Simulation summary

Compound & Symmetry & System & Functional & Remark & Result & lab value \\
\hline
Cd2ZnS2Se & Imm2 & -0.8% biaxial strain in the (010) plane & DFT (LDA) & - & strain energy 0.979 meV atom⁻¹; average in-plane stress (tensile positive) -0.840 GPa & - \\
Ti$_2$CSn MAX phase & - & +2.25% [11-20]/[1-100] shear strain & MACE-MPA-0 (machine-learned potential) & - & strain energy 2.024 meV atom⁻¹; σ$_{shear}$ 1.918 GPa & - \\
NaPt2S3 & R-3m & - & HSE06@PBE & - & calculated band-gap energy 1.87 eV & - \\
tetragonal TiVC$_2$ & P4/mmm & - & MACE-MPA-0 (machine-learned potential) & - & lowest optical phonon frequency at Γ (imaginary shown as negative) 241.3 cm-1 & - \\
cubic Si & Ia-3 & - & DFT (PBE) & - & cell volume per atom 18.5 Å^3/atom & volume = 18.26 Å³/atom (diffraction) \\
monoclinic Hf$_2$Ta$_3$WC$_6$ & Cm & - & DFT (r2SCAN) & doubtful: it includes the strain energy of another functional's geometry & E$_f$ -0.73 eV/atom & - \\
Mg2CdZnO4 & P4/mmm & -2% biaxial strain in the (110) plane & HSE06@PBE & - & calculated smallest valence-to-conduction band gap at the same k-point 3.946 eV & - \\
CaMn2Sb2 & P-3m1 & -0.8% biaxial strain in the (0001) plane & DFT (PBEsol) & - & cell volume per atom 24.0 Å^3/atom & - \\
scheelite-type SiZrO$_4$ & - & pressurized to 3 GPa & rigid-ion Morse (force field) & - & enthalpy relative to the P-4m2 phase -682.6 meV atom⁻¹ & - \\
orthorhombic In$_3$GaTe$_2$Se$_2$ & F222 & uniaxial [001] strain of +1% & DFT (r2SCAN) & - & lattice constant a 7.013 angstrom; lattice constant b 11.56 angstrom; unit-cell edge length c 11.90 angstrom; crystallographic density D$_x$ 5.692 g/cm^3; average nearest-neighbor distance 2.888 angstrom; shortest In–X distance (X in the first shell) 2.626 angstrom & - \\
cubic Ba$_2$ZrTiO$_6$ & Fm-3m & uniaxial [110] strain of -1.5% & PET-OMAD-S (machine-learned potential) & - & strain energy 2.354 meV atom⁻¹; uniaxial stress σ (positive in tension) -3.757 GPa & - \\
NaCl-type LiH & - & - & GW (G0W0 from PBEsol) & - & calculated band-gap energy 4.73 eV & - \\
bcc Na & - & - & DFT (r2SCAN) & - & crystallographic density D$_x$ 1.012 g/cm^3; average nearest-neighbor distance 3.659 angstrom; lattice constant a 4.225 angstrom; average nearest-neighbor distance at the 8-coordinate Na site 3.659 angstrom & density = 0.97 g/cm³ (β, bcc, 293 K), a = 4.28 Å (bcc, 298 K) \\
tetragonal PbZn$_2$PSb & P4mm & - & revTPSS & - & near-Fermi-level density of states (DOS, window half-width ≈ 0.2 eV) 0.366 states/eV per atom & - \\
Pb4Bi2O9 & P-3m1 & on the lattice of Pb4Nb2O9 & DFT (PBE) & - & near-Fermi-level density of states (DOS, window half-width ≈ 0.4 eV) 0.108 states/eV per atom & - \\
rhombohedral In$_5$P$_4$As & R3m & - & GFN1-xTB (tight binding) & without LO-TO splitting & highest Γ-point phonon frequency 349 cm-1 & - \\
rhombohedral InS & R3m & - & PET-OMAD-S+D3(BJ) (machine-learned potential) & - & lowest optical phonon frequency at Γ (imaginary shown as negative) 42.06 cm-1 & - \\
D022 VPt3 & I4/mmm & -1% uniaxial strain along [110] & MEAM (force field) & - & strain energy 1.249 meV atom⁻¹; uniaxial stress σ (positive in tension) -2.692 GPa & - \\
TiNbCSi & R3m & at 2.5 GPa & SevenNet-l3i5 (machine-learned potential) & - & cell volume per atom 13.3 Å^3/atom & - \\
trigonal NaCdVF$_6$ & P-31c & - & DFT (r2SCAN) & - & calculated E$_{CBM}$ − E$_{VBM}$ over the mesh k-points only (may exceed the true E$_g$, taken as 0 if below 0.1 eV) 1.17 eV & - \\
BN & - & nanosheet, under an in-plane biaxial strain of -1% & Tersoff (force field) & - & lowest optical phonon frequency at Γ (imaginary shown as negative) 874.7 cm-1 & - \\
rhombohedral SnSi$_4$C$_5$ & R3m & - & DFT (PBEsol) & - & E$_f$ 0.04 eV/atom & - \\
monoclinic In$_3$Se$_2$S & Cm & - & PBE+D3(BJ) & - & CBM effective mass 0.09 m₀ & - \\
Ge3Si5 & Amm2 & -0.8% uniaxial strain along [010] & DFT (LDA) & - & maximum distance from Si to its first-shell neighbors 2.381 angstrom; avg. transverse strain ε$_T$ 0.168 % & - \\
Re2SSeTe2 & P3m1 & - & DFT (LDA) & - & near-Fermi-level density of states (DOS, window half-width ≈ 0.2 eV) 0.837 states/eV per atom & - \\
rhombohedral K$_3$SI & R3 & - & DFT (PBE) & - & bulk modulus B$_0$ 10 GPa & - \\
hcp Co & P63/mmc & - & PET-OMat-S (machine-learned potential) & - & lowest optical phonon frequency at Γ (imaginary shown as negative) 153.9 cm-1 & - \\
wurtzite GaN & P6$_3$mc & -3% equibiaxial strain in (11-20) & MACE-MPA-0+D3(BJ) (machine-learned potential) & - & lowest optical phonon frequency at Γ (imaginary shown as negative) 130.6 cm-1 & - \\
trigonal TiTaS$_4$ & P-3m1 & - & rev-vdW-DF2 & - & cell volume per atom 18.9 Å^3/atom & - \\
trigonal InGaPAs & P3m1 & -0.5% equibiaxial strain in (11-20) & DFT (PBEsol) & without LO-TO splitting & highest Γ-point phonon frequency 342 cm-1 & - \\
monoclinic Ba$_2$LaTaO$_6$ & C2/m & -1% equibiaxial strain in (001) & DFT (PBEsol) & - & strain energy 1.808 meV atom⁻¹; average in-plane stress (tensile positive) -1.738 GPa & - \\
Ruddlesden-Popper Sr$_3$Fe$_2$O$_6$ & - & -1.2% equibiaxial strain in (110) & DFT (PBE) & - & lattice constant a 3.884 angstrom; unit-cell edge length c 19.97 angstrom; crystallographic density D$_x$ 5.188 g/cm^3; average nearest-neighbor distance 2.098 angstrom; shortest O–X distance (X in the first shell) 1.930 angstrom; maximum distance from O to its first-shell neighbors 1.963 angstrom & - \\